Computed values

compound & symmetry & system & expt. & functional & remark & result \\
\hline
L10 NiPt & P4/mmm, tetragonal & - & NiPt (disordered, Fm-3m): saturation moment per atom = 0.25 μB (disordered, vibrating sample magnetometer) & GGA-PBEsol & - & magnetic moment per atom 0.51 μ_B/atom \\
tetragonal Ti$_4$C$_5$ & I4/m, tetragonal & - & - & PBEsol+DMFT & - & largest long-lived d-shell local moment in the paramagnetic state 0.031 Bohr magnetons; max. instantaneous d moment 1.454 Bohr magnetons; m*/m$_{band}$ 1.024 \\
La5Ta2O12 & C2/m & - & - & HSE06 & doubtful: a missing or small moment may come from starting with too little spin, or none & N(E) within ~0.4 eV of E$_F$ 0.069 states/eV per atom \\
EuSi2 & P6/mmm & - & - & PBEsol+SOC & not the ground state & magnetic moment per atom 2.25 μ_B/atom \\
hexagonal LiBeAs & P6$_3$mc, hexagonal & - & - & AFQMC & - & cohesive energy 3.280 eV/atom \\
orthorhombic ordered Sn$_{0.1}$Si$_{0.5}$Ge$_{0.4}$ & Imm2, orthorhombic & - & - & GGA-PBEsol & - & bulk modulus K 76 GPa \\
monoclinic ordered Mg$_{0.5}$Cd$_{0.5}$S$_{0.25}$Te$_{0.75}$ & Cm, monoclinic & - & - & r²SCAN & - & calculated E$_{gap}$ 1.74 eV \\
orthorhombic SbPO$_4$ & Cmcm, orthorhombic & - & - & r²SCAN & - & heat of formation -1.97 eV/atom \\
tetragonal AgCuSn & I4mm, tetragonal & - & - & HSEsol & - & N(E) within ~0.2 eV of E$_F$ 0.232 states/eV per atom \\
BaMo2O4 & Imma & - & - & BEEF-vdW & - & largest on-site spin moment 2.215 Bohr magnetons \\
tetragonal YScCu$_2$O$_2$Se$_2$ & P4mm, tetragonal & - & - & r2SCAN+D3(BJ)-ATM & without LO-TO splitting & ω$_{max}$(Γ) 549 cm^-1 \\
hexagonal Cu$_6$ZnAl & P$\bar{6}$m2, hexagonal & - & - & GGA-PBEsol & - & wavenumber of the lowest-lying optical phonon at the Brillouin zone centre (negative if imaginary) 112.8 cm^-1; ρ$_{ph}$(300 K) in the ab plane 4.414 μΩ cm; ρ$_{ph}$(300 K) along c 3.067 μΩ cm; e-ph coupling constant 0.216; conduction-electron mean free path at 300 K 22.92 nm \\
PbH4O2BrCl & Cm & - & - & GGA-PBEsol & - & heat of formation -1.07 eV/atom \\
monoclinic ZrNb$_5$ & C2/m, monoclinic & - & - & PET-MAD-S 1.6 (machine-learned potential) & - & V/N 18.9 Å3/atom \\
AlB2-type ScB2 & P6/mmm & +1.6% biaxial strain in the (0001) plane & - & LDA & without LO-TO splitting & ω$_{max}$(Γ) 740 cm^-1 \\
MnCoTe & F-43m & -1.5% uniaxial strain along [111] & - & PET-OMat-S (machine-learned potential) & - & wavenumber of the lowest-lying optical phonon at the Brillouin zone centre (negative if imaginary) 177.7 cm^-1 \\
B2 CoAl & Pm-3m & +3.6% shear strain between [110] and [001] & - & vdW-DF-cx & without LO-TO splitting & ω$_{max}$(Γ) 366 cm^-1 \\
trigonal ordered Mg$_{0.25}$Zn$_{0.75}$S & P3m1, trigonal & - & Mg0.25Zn0.75S (alloy, P63mc): band gap = 3.95 eV (film, 300 K, optical transmission) & GW (G₀W₀@r2SCAN) & - & calculated E$_g$ (direct) 3.818 eV \\
orthorhombic Nb$_2$MoAl$_9$ & Fmmm, orthorhombic & - & - & BEEF-vdW & - & heat of formation -0.39 eV/atom \\
rhombohedral Ba$_2$SrB$_2$O$_6$ & R$\bar{3}$m, rhombohedral & - & - & GGA-PBEsol & - & bulk modulus K 83 GPa \\
cubic NbRu$_2$In & Fm$\bar{3}$m, cubic & on the lattice of HfRu2In & - & PBEsol+DMFT & - & largest long-lived d-shell local moment in the paramagnetic state 0.000 Bohr magnetons; max. instantaneous d moment 1.654 Bohr magnetons \\
orthorhombic SiS$_2$ & - & - & volume = 24.96 Å³/atom (diffraction) & PET-MAD-S 1.6+D3(BJ) (machine-learned potential) & - & V/N 24.7 Å3/atom \\
rhombohedral MgGeS$_2$ & R$\bar{3}$m, rhombohedral & - & - & r2SCAN-L & doubtful & m$_e$* 0.35 mₑ \\
tetragonal InGa$_2$P$_2$As & I$\bar{4}$m2, tetragonal & at 1.5 GPa & - & r²SCAN & - & lattice parameter a 3.978 Å; lattice parameter c 16.98 Å; density ρ 4.833 g/cm³; nearest-neighbor distance averaged over all atoms 2.408 Å; minimum first-shell distance around In 2.517 Å; maximum distance from In to its first-shell neighbors 2.517 Å \\